Compound & Symmetry & System & Functional & Calculated VBM–CBM gap [eV] & observed \\
\hline
Cs3Sb2Cl9 & P-3m1 & on the lattice of Cs3Sb2Br9 & HSE06@PBE & 3.32 & unstrained Cs3Sb2Cl9 (P321): optical gap 2.86 eV (single crystal, 295 K, UV-vis absorption edge) \\
Sn5S2SeTe2 & I4mm & at 6 GPa & DFT (LDA) & 0.00 & - \\